compound; symmetry; system; functional; remark; result; experimental value
BaLaHf₂O₆; P4/mmm, #123; -; vdW-DF-cx; -; density of states within about 0.2 eV of the Fermi level 0.380 states/eV per atom; -
FeB-type titanium monosilicide; -; -; LDA; -; volume 14.2 Å³ per atom; -
CaCuF₆; R3̄, #148; under biaxial strain of +0.8% in the (0001) plane; r²SCAN; doubtful: two programs disagree under PBEsol; lattice constant a 5.056 Å; -
Ru₃ZnGe₂; P4/mmm, #123; -; OFR2; -; density of states within about 0.4 eV of the Fermi level 0.671 states/eV per atom; -
RbLiTa₂O₆; Pmm2, #25; -; GGA-PBEsol; -; mean electron mass 0.46 electron masses; -
MgSnNi2; Fm-3m; -; GGA-PBEsol; -; energy of formation -0.30 eV per atom; -
1T-hafnium(IV) selenide; -; +0.8% strain applied along the [11̄00] axis; vdW-DF3-opt1; -; "energy relative to the unstrained cell 0.543 meV/atom; uniaxial stress, positive in tension 0.899 GPa"; -
TaIrGe; F4̄3m, #216; under biaxial strain of +1% in the (110) plane; GGA-PBEsol; without LO-TO splitting; top optical phonon 208 cm⁻¹; -
AcInS₂; P2₁/m, #11; -; r²SCAN; -; static permittivity 27.0; -
AgMnInTe3; P1; -; GGA-PBEsol; -; elastic Debye temperature 156.2 K; -
CaPb₂SnTe₄; P4/mmm, #123; under biaxial strain of -1.2% in the (001) plane; TPSS; -; calculated band gap 0.73 eV; -
rubidium azide; R3̄m, #166; -; GGA-PBEsol; without LO-TO splitting; top optical phonon 2188 cm⁻¹; RbN3 (I4/mcm): highest zone-centre phonon = 2008 cm⁻¹ (infrared)
C54 TiSi2; Fddd; -2.4% uniaxial strain along [100]; MACE-MPA-0 (machine-learned potential); without LO-TO splitting; top optical phonon 397 cm⁻¹; -
Sr₄YSc₇O₁₆; Pm, #6; at a pressure of 2 GPa; B1WC; -; calculated band gap 4.95 eV; -
LiCd2GaTe4; I-42m; at 3 GPa; AM05; -; calculated smallest direct gap 1.531 eV; -
Ir₃Rh; P4/mmm, #123; -; GGA-PBEsol; -; "density of states within about 0.2 eV of the Fermi level 1.000 states/eV per atom; mean Fermi velocity 5.640 10⁵ m/s; Drude plasma energy (mean over directions) 9.535 eV; Drude plasma energy (in the basal plane) 9.678 eV; Drude plasma energy (along c) 9.242 eV; resistivity times mean free path, ρλ (mean over directions) 4.071 10⁻¹⁶ Ω m²"; -
CsCdP; P6̄m2, #187; -; HSE; -; "lattice constant a 4.436 Å; lattice constant c 5.802 Å; density 4.639 g/cm³; mean distance to the nearest neighbour 2.998 Å"; -
Cs₂RbGaF₆; R3̄, #148; -; r²SCAN; doubtful; "lowest optical phonon at the zone centre (negative if imaginary) 44.53 cm⁻¹; mean electronic relative permittivity 2.213; long-wavelength refractive index (mean over directions) 1.488"; -
HgZn₃Se₄; P4̄3m, #215; -; HSE; without LO-TO splitting; top optical phonon 204 cm⁻¹; -
Ir₂PtNi; I4̄m2, #119; under biaxial strain of +0.75% in the (001) plane; AM05; -; "density of states within about 0.2 eV of the Fermi level 1.171 states/eV per atom; mean Fermi velocity 3.380 10⁵ m/s; energy relative to the unstrained cell 2.256 meV/atom; mean in-plane stress, positive in tension 3.678 GPa"; -
CaZn3SeTe3; R3m; +1.6% biaxial strain in the (0001) plane; r²SCAN; -; "lowest optical phonon at the zone centre (negative if imaginary) 23.05 cm⁻¹; mean electronic relative permittivity 6.572; long-wavelength refractive index (mean over directions) 2.564"; -
InAlN2; R-3m; +1.2% biaxial strain in the (0001) plane; GGA-PBEsol; without LO-TO splitting; top optical phonon 592 cm⁻¹; -
Pb₅C₃Ge₂; I4̄m2, #119; -; PET-OMat-S (machine-learned potential); -; bulk modulus 56 GPa; -
ZnIn₂HfO₆; R3, #146; -; GGA-PBEsol; -; energy of formation -2.09 eV per atom; -